Calculated properties

| crystal | space group | case | functional | remark | result | lab value |
|---|---|---|---|---|---|---|
| Sn2PdAg5 | Pmm2 | - | PBEsol | - | density of states within about 0.2 eV of the Fermi energy 0.292 states/eV per atom | - |
| Ni2PdPtGe4 | Pm | +3% shear, axes [100] and [010] | SevenNet-0 (machine-learned potential) | - | strain energy per atom 1.833 meV atom⁻¹; τ 1.297 GPa | - |
| NaCl-type scandium bismuthide | - | - | LDA | - | V/N 25.3 Å^3/atom | - |
| SnZrBa2O6 | P4/mmm | P4/mmm atomic arrangement with 67% mixed pairs | PBEsol | - | energy difference ΔE with respect to the Fm-3m ordered configuration 8.004 meV atom⁻¹ | - |
| ReSSe | P6_3mc | - | MS2 | - | N(E_F) 0.740 states/eV per atom | - |
| Ca5As3H | P6_3/mcm | ε_biax = +2% in the (0001) plane | PBE | - | m_h* (harmonic average over directions) 0.210 mₑ; strain energy per atom 7.203 meV atom⁻¹; direction-averaged in-plane stress σ_ip (positive for tension) 2.468 GPa | - |
| In2Ga3AlN6 | Cm | +1.2% biaxial strain in the (100) plane | MACE-MPA-0+D3(BJ) (machine-learned potential) | - | strain energy per atom 3.007 meV atom⁻¹; direction-averaged in-plane stress σ_ip (positive for tension) 3.140 GPa | - |
| Ni2CuZn3 | P4/mmm | -1% biaxial strain in the (110) plane | PBEsol | - | lattice parameter a 2.672 angstrom; cell parameter along the c axis 9.807 angstrom; crystal density 8.947 g/cm^3; mean nearest-neighbor separation 2.471 angstrom; min. Cu–1NN distance 2.538 angstrom; longest Cu bond length in the first coordination shell 2.672 angstrom | - |
| lead(II) bromide | Cmce | - | r2SCAN | doubtful: a label or description may not fit the structure that was computed | computed E_g (direct) 2.980 eV | PbBr2 (Pnma): optical gap 3.93 eV (8 K, two-photon excitation spectroscopy) |
| PdNiSi2 | Pmn21 | +1% biaxial strain in the (010) plane | LDA | - | N(E_F) 0.291 states/eV per atom; strain energy per atom 2.366 meV atom⁻¹; direction-averaged in-plane stress σ_ip (positive for tension) 2.871 GPa | - |
| InGaAlN3 | Imm2 | - | PBE | - | m_h* (harmonic average over directions) 0.372 mₑ | - |
| ordered NaMg0.5Zn0.5As | P-4m2 | ε_biax = -1% in the (001) plane | PBEsol | - | perpendicular strain ε_⊥ along the (001) normal 0.580 % | - |